Task: estimate the HSE result for Ti2V2W3 (R-3m, #166).
Answer: calculated bandgap 0.00 eV

Task: estimate the HSE result for the (100) surface of GaAl4As3Sb2 (I-4m2) (8.3 Å film).
Answer: calculated bandgap 1.39 eV

Q: What does HSE03 give for a (10-10)-oriented Mg2RhSi surface (P63/mmc, #194) (10.8 Å film)?
A: The calculated bandgap is 0.00 eV.

Task: estimate the HSEsol result for the (101) surface of CrAl (P4/nmm) (10.6 Å film).
Answer: calculated bandgap 0.00 eV

Task: estimate the SCAN+rVV10 result for tetragonal YNbO4.
Answer: calculated bandgap 4.43 eV
Experimentally, YNbO4 (monoclinic fergusonite, C2/c) has a band gap of 4.55 eV (powder, UV-vis diffuse reflectance).

Q: What does HSE give for Y2NiP (Amm2, #38)?
A: The calculated bandgap is 0.00 eV.

Q: What does r2SCAN+SOC give for the (10-10) surface of Ta2RuAl3 (P63/mmc) (4.4 Å film)?
A: The calculated bandgap is 0.00 eV.

Q: What does HSEsol+SOC give for GaAlSb2 (Pmn21, #31)?
A: The calculated bandgap is 0.79 eV.

Task: estimate the HSE06@PBE result for wolframite InNbO4.
Answer: calculated bandgap 5.13 eV

Task: estimate the GGA-PBEsol result for the (100) surface of MgTaRh2 (I4/mmm) (8.4 Å film).
Answer: calculated bandgap 0.00 eV

Q: What does GGA-PBEsol give for a (11-20)-oriented YSc2Pd4Zn surface (R-3m, #166) (11.4 Å film)?
A: The calculated bandgap is 0.00 eV.

Task: estimate the GGA-PBEsol result for a (001) thin film of YCoAl2 (about 14 Å thick, with Ga for the outermost Al).
Answer: calculated bandgap 0.00 eV

Task: estimate the r2SCAN+SOC result for the (100) surface of Zr2Pt2Ga (C2/c) (17.7 Å film).
Answer: calculated bandgap 0.00 eV

Q: What does r²SCAN give for a (110)-oriented Ba2Se3 surface (I41md, #109) (10.7 Å film)?
A: The calculated bandgap is 1.35 eV.

Q: What does r²SCAN give for the (10-10) surface of Cd2ZnS3 (P63mc) (10.4 Å film)?
A: The calculated bandgap is 1.96 eV.

Q: What does HISS+SOC give for CeRu4Sn6 (I-42m, #121) (remark: doubtful: the gap is so narrow that the bands may be crossed or inverted)?
A: The calculated bandgap is 0.11 eV.

Q: What does HSE give for a (100)-oriented Ag3CuIn surface (Pnma, #62) (7.0 Å film)?
A: The calculated bandgap is 0.00 eV.

Task: estimate the r²SCAN result for a (11-20)-oriented Co3NiAl3 surface (R3m, #160) (6.6 Å film).
Answer: calculated bandgap 0.00 eV

Task: estimate the HSE result for a (001)-oriented Ti2As surface (Pnma, #62) (16.3 Å film).
Answer: calculated bandgap 0.00 eV

Task: estimate the LDA result for Sb3AsSe6 (P21/m, #11).
Answer: calculated bandgap 0.00 eV

Task: estimate the HSE result for BaSrSi3 (Amm2, #38).
Answer: calculated bandgap 0.00 eV

Task: estimate the HSE result for a (010) thin film of YPd6Zn5 (about 12 Å thick ({110} on the underlying tetragonal axes), with Ni for the outermost Pd).
Answer: calculated bandgap 0.00 eV

Q: What does MS-PBEl give for a (001)-oriented UPO4Cl surface (Cmcm, #63) (3.5 Å film)?
A: The calculated bandgap is 0.56 eV.

Task: estimate the HSE result for a (110) film of LaO (about 10 Å thick).
Answer: calculated bandgap 0.00 eV